DFT results

GaAl2N3 (Cmc21), (001) plane strained biaxially by -1.6% / PBEsol+D3(BJ) / calculated minimum direct energy gap 3.549 eV; vs expt.: GaAl2N3 (alloy, P63mc): band gap = 4.87 eV (film, optical transmittance and reflectance)
Ga5AlAs6 (Cm), +0.8% uniaxial strain along [001] / GGA-PBEsol / calculated minimum direct energy gap 0.509 eV